crystal	space group	case	theory	remark	result	measured
PtCuAl3	P3m1	Pd substituting for Pt, under +2% of biaxial strain in the (0001) plane, 1 in 9	DFT-PBE	-	ΔE_sub 0.6 eV	-
Mn (elemental manganese)	Fm-3m	(311)-oriented surface, d_slab = 13.6 Å	DFT-PBE	doubtful: it includes the strain energy of another functional's geometry	surface formation energy 3.1 J/m²	-
(11-20) 2H delafossite copper(I) aluminate surface	-	d_slab = 7.1 Å	hybrid DFT (HSE06)	-	valence band maximum below the vacuum level 5.5 eV	-
RuNiAl2	P4/mmm	(110) surface, 6.3 Å film	DFT-PBE	-	work function φ 4.8 eV	-
Ag1 Cs6 Cu1 O2	P-6m2	-	DFT (LDA)	-	formation enthalpy -0.6 eV atom⁻¹	-
Ta2O5	Cmmm	-	DFT (LDA)	-	cell volume per atom 14 Å^3/atom	Ta2O5 (Pmmm): volume 12.73 Å³/atom (diffraction)
As1 Ga1 In1 P1	P3m1	-	GFN1-xTB (tight binding)	-	cell volume per atom 24 Å^3/atom	-
Na3LiS4	P-6m2	(11-20) surface, 4.3 Å film	HSE06@PBE	-	CBM depth below vacuum 1.8 eV	-
Hf1 S8 Sn3	P-3m1	2D sheet, 3 monolayers	rev-vdW-DF2	-	CBM depth below vacuum 6.2 eV	-
(11-20) Mo2 N3 W1 surface	P-6m2	d_slab = 8.5 Å	DFT-PBE	-	work function φ 4.3 eV	-
In3Ga3As5P	Cm	-	DFT (r2SCAN)	doubtful: the gap is so narrow that the bands may be inverted	effective mass of electrons 0.03 m0	-
Hf1 S1 Se1	C2/m	2D sheet, 5 monolayers	PBE+D3(BJ)	doubtful	effective mass of electrons 0.33 m0	-
CsCl-type cobalt monoaluminide	-	Ru incorporated on the Al sublattice, substituted fraction x = 1/16	DFT-PBEsol	-	ΔE_sub 2.7 eV	-
(11-20) Al1 Ga2 P3 surface	P3m1	d_slab = 3.9 Å	HSE06@PBE	-	valence band maximum below the vacuum level 6.2 eV	-
Al1 B3 N4	P-43m	-	PET-OMat-S (machine-learned potential)	-	alloy formation enthalpy from the F-43m parent compounds BN and AlN 306.4 meV/atom	-
Au1 La2 Pt3 Si1 Sn3	P1	-	PET-OMat-S (machine-learned potential)	-	formation enthalpy -0.8 eV atom⁻¹	-
Pt4 S1 Se6 Te1	P3m1	Cl incorporated on the Se sublattice (site 3 of 6), substituted fraction x = 1/24	PBE+D3(BJ)	-	ΔE_sub 0.4 eV	-
Co1 Gd1 Ni4	Cmmm	-	DFT (r2SCAN)	-	net magnetization 1.7 Bohr magnetons per atom	-
(11-20) Mo1 N2 Zr1 surface	P-6m2	d_slab = 4.5 Å	DFT (LDA)	-	work function φ 3.4 eV	-
MgV2O6 (magnesium metavanadate)	C2/m	(110)-oriented surface, d_slab = 13.0 Å	DFT-PBE	doubtful: it includes the strain energy of another functional's geometry	surface formation energy 0.5 J/m²	-
InGaAsBi	R3m	-	PET-OMat-S+D3(BJ) (machine-learned potential)	-	cell volume per atom 30 Å^3/atom	-
Mo2 Nb1 S8 W1	Pmm2	-	rev-vdW-DF2	-	density of states within about 0.4 eV of the Fermi energy 0.302 states/eV per atom	-
Ge1 Mg1 O6 Si1 Zn1	R3	-	DFT-PBE	-	cell volume per atom 10 Å^3/atom	-
Bi1 Sb1 Te3	R3m	2D sheet, 2 monolayers	optB86b-vdW	doubtful	valence band maximum below the vacuum level 4.9 eV	-